crystal; space group; method; result; measured
KLa₂OsO₆; No. 14; r²SCAN shifted to the HSE06 gap; "refractive index at 589 nm (at 4° from c) 2.12; refractive index at 589 nm (along b) 2.18; refractive index at 589 nm (nearly perpendicular to the bc plane) 2.22"; -
C12H13F3N2O4; P21; r²SCAN+rVV10 shifted to the HSE06 gap; "refractive index at 589 nm (nearly perpendicular to the bc plane) 1.57; refractive index at 589 nm (along b) 1.69; refractive index at 589 nm (at 10° from c) 1.74"; -
LaBr₂Cl; No. 11; r²SCAN+rVV10 shifted to the HSE06 gap; "refractive index at 589 nm (at 30° from a) 2.00; refractive index at 589 nm (at 56° from c) 2.03; refractive index at 589 nm (along b) 2.06"; -
SrBiBS₄; No. 12; r²SCAN shifted to the HSE06 gap+SOC; "refractive index at 589 nm (at 35° from a) 2.58; refractive index at 589 nm (at 23° from c) 2.94; refractive index at 589 nm (along b) 3.36"; -
K3Yb(PO4)2; C2/m; r²SCAN shifted to the HSE06 gap; "refractive index at 589 nm (at 42° from c) 1.56; refractive index at 589 nm (along b) 1.57; refractive index at 589 nm (at 41° from a) 1.58"; -
titanium dioxide-II; -; r²SCAN shifted to the HSE06 gap; "refractive index at 589 nm (along a) 2.60; refractive index at 589 nm (along b) 2.39; refractive index at 589 nm (along c) 2.54"; "TiO2 (P42/mnm): refractive index = 2.84 (at 671 nm, along c); TiO2 (rutile, P42/mnm): refractive index = 2.5 (at 1000 nm, in the basal plane)"
KPbAsF₆; No. 143; r²SCAN shifted to the HSE06 gap+SOC; "refractive index at 589 nm (across c) 1.71; refractive index at 589 nm (along c) 1.66"; -
CuMnScSe₃; No. 11; r²SCAN shifted to the HSE06 gap; "refractive index at 589 nm (at 28° from c) 3.39; refractive index at 589 nm (along b) 3.55; refractive index at 589 nm (at 39° from a) 3.56"; -